DFT results

VSbO5 (space group C2/c); r2SCAN+rVV10; mean atomic volume 14.1 A^3/atom
Lu-Pd-Au compound LuPdAu<sub>2</sub> (space group P4/mmm); DFT (PBEsol); heat of formation -0.69 eV atom⁻¹
BP grown at 900 °C (anion share 0) with Be at a doping level of 10^19 cm⁻³; r2SCAN (remark: in holes, at the solubility limit); doping limit in cm⁻³ (log10) 18.70
ordered K<sub>0.5</sub>Li<sub>0.5</sub>NbO<sub>3</sub> (space group R3); HSE06+D3; calculated bandgap 4.42 eV
TaS<sub>2</sub>I<sub>2</sub> (space group P-1), (001) surface; r2SCAN+rVV10; IE (semilocal DFT) 5.39 eV; electron affinity (semilocal DFT) 3.82 eV
dinickel phosphide (space group Fm-3m), (110) surface, NSP calculation; DFT (PBE); surface formation energy 1.26 J m-2
LaCuOSe (space group P4/nmm); r2SCAN+rVV10; mean atomic volume 17.8 A^3/atom [experiment: volume 18.19 Å³/atom (diffraction)]
InP: InP with 1 Si and 2 H added, and 2 In removed, structure fc014e; PBEsol; ΔE vs. initial structure -1.47 eV
RhTaO4 (space group I41md); r2SCAN+rVV10; bulk modulus 255 GPa
Pb<sub>3</sub>BiF<sub>9</sub> (lead bismuth fluoride) (space group Pm-3m); DFT (r2SCAN); mean atomic volume 15.6 A^3/atom
CuAlTe2 (space group P-4m2); r2SCAN+rVV10; heat of formation -0.39 eV atom⁻¹
TiCl<sub>2</sub>F<sub>2</sub> (space group I4/mmm); r2SCAN+rVV10; net spin moment 0.00 μB/atom
rubidium orthosilicate (space group P4<sub>2</sub>/nmc); DFT (r2SCAN); net spin moment 0.00 μB/atom
Al2O3: α-Al2O3 with 1 C and 2 H added, structure 7a425d; PBEsol; ΔE vs. initial structure -6.99 eV
CdI (space group C2/m); r2SCAN+D4; volumetric mass density 5.44 g/cc; energy relative to competing phases 108 meV per atom
KErBr<sub>4</sub> (potassium erbium bromide) (space group P2/c); DFT (r2SCAN); mean atomic volume 37.0 A^3/atom
Bi<sub>2</sub>MoO<sub>6</sub> (bismuth molybdenum oxide) (space group I-42m); r2SCAN+U; volumetric mass density 7.19 g/cc [experiment: Bi2MoO6 (γ, koechlinite, Pca21): density 8.26 g/cm³ (pycnometry)]
orthorhombic lead monoxide; HSE06+D3; calculated bandgap 2.94 eV [experiment: band gap 2.67 eV (orthorhombic, 300 K, indirect)]
LiCd7PdRh15O32 (space group R3m); DFT (r2SCAN); net spin moment 0.00 μB/atom
H in W containing 10 ppm Hf at 295 °C; PBE with harmonic solubility and trapping; base-10 logarithm of the apparent Sieverts coefficient in mol/(m³ Pa^½) -9.15
InSe–GaSe mixed crystal with 40% GaSe and Cd impurities at a density of 10^16.7 cm⁻³ (growth conditions: 650 °C, anion share 0.89); HSE06 defect energies in mass action (remark: in holes, at the solubility limit); doping limit in cm⁻³ (log10) 16.23
Gd-Ga-Al compound GdGaAl (space group P-6m2); DFT (r2SCAN); largest site-resolved magnetic moment 7.20 Bohr magnetons; J<sub>s</sub> 0.00 T; magnitude of the spin polarisation P at the Fermi energy 0.0 %; energy gain of the FM state over the most stable alternative spin configuration -13 meV per magnetic atom
CsIrP (space group P4/nmm); vdW-DF3-opt2; interlayer sliding barrier 0.13 meV/Å²; sliding energy barrier (higher value if there are two interlayer gaps) 0.13 meV/Å²
Li-Y-Ru compound LiY<sub>2</sub>Ru (space group P4/mmm); r2SCAN+rVV10; calculated bandgap 0.00 eV